We ran PBEsol on trigonal TaNbCSn (space group P-3m1) and found that its electronic density of states near the Fermi level (within about 0.2 eV) is 0.412 states/eV per atom, its modulus of rigidity (Hill average) is 91.30 GPa, its modulus of elasticity (Hill average) is 235.0 GPa, its second-order elastic constant C11 is 286.3 GPa, its second-order elastic constant C12 is 109.3 GPa and its second-order elastic constant C13 is 145.1 GPa.
We ran PET-OMat-S (machine-learned potential) on orthorhombic Ca2VO3 (space group Immm) (+1.6% uniaxial strain along [010], other dimensions held) and found that its maximum zone-centre phonon frequency ω_max of the modelled cell is 464.6 cm-1, its strain energy is 2.194 meV atom⁻¹ and its uniaxial tensile stress (negative in compression) is 3.328 GPa.
We ran r²SCAN on orthorhombic ordered Ba0.75Ca0.25Se (space group Cmmm) (remark: doubtful) and found that its conduction-band effective mass is 0.43 mₑ.
We ran PBEsol on orthorhombic ZnSiAs2 (zinc silicon diarsenide) (space group Pna21) and found that its calculated band-gap energy is 0.93 eV. As measured, ZnSiAs2 (chalcopyrite, I-42d) has a band gap of 1.7 eV (300 K, direct).
When NbRuAl2 (space group P4/mmm) is calculated with MACE-MPA-0 (machine-learned potential), the modulus of rigidity (Hill average) is 77.92 GPa, the modulus of elasticity (Hill average) is 201.6 GPa, the second-order elastic constant C11 is 260.2 GPa, the second-order elastic constant C12 is 116.5 GPa, the second-order elastic constant C13 is 116.4 GPa and the second-order elastic constant C33 is 248.7 GPa.
We ran PBEsol+DMFT on orthorhombic Rh2CdGa3 (space group Fmmm) and found that its largest long-lived d-shell local moment in the paramagnetic state is 0.029 μB, its maximum short-time (τ = 0) d-shell moment is 1.143 μB and its effective mass enhancement is 1.050.
When orthorhombic CrGaS3 (space group Cmc21) is calculated with r2SCAN+rVV10, the magnetic moment is 0.60 Bohr magnetons per atom.
When Ru4ZrGe3 (space group Im-3m) is calculated with HSE06, the volume per atom is 14.2 Å^3/atom.
When cubic TiOsTe (space group F-43m) is calculated with PET-OMAD-S (machine-learned potential) (remark: without LO-TO splitting), the top zone-centre optical mode is 211 cm-1.
We ran WC on triclinic AgMnInTe3 (space group P1) and found that its max. atomic spin moment ms is 4.177 μB.
When cubic Rb2NaBaF6 (space group Fm-3m) is calculated with r²SCAN, the formation energy per atom is -2.86 eV atom⁻¹.
We ran LDA on W4GaGeC2 (space group P-6m2) and found that its electronic density of states near the Fermi level (within about 0.2 eV) is 0.463 states/eV per atom.
We ran PET-OMAD-S (machine-learned potential) on monoclinic ordered In0.6Al0.4As0.6P0.4 (space group Cm) and found that its modulus of rigidity (Hill average) is 29.98 GPa, its modulus of elasticity (Hill average) is 77.78 GPa, its maximum zone-centre phonon frequency ω_max of the modelled cell is 408.9 cm-1, its Poisson's ratio (Voigt–Reuss–Hill average) is 0.297, its Vickers hardness (empirical model) is 4.527 GPa and its polycrystalline longitudinal sound velocity is 4.759 km/s.
When monoclinic ordered AlP0.6As0.4 (space group Cm) is calculated with DD-RSH-CAM, the calculated minimum direct energy gap is 2.686 eV.
When chalcostibite copper antimony disulphide (-1.6% biaxial strain in the (001) plane) is calculated with r2SCAN+D3(BJ)-ATM, the calculated band-gap energy is 1.02 eV. Experimentally, unstrained CuSbS2 (Pnma) has a band gap of 1.4 eV (powder, diffuse reflectance).
When rhombohedral HfCoNiSi3 (space group R3m) (+0.5% biaxial strain in the (0001) plane) is calculated with PBEsol, the volume per atom is 14.4 Å^3/atom.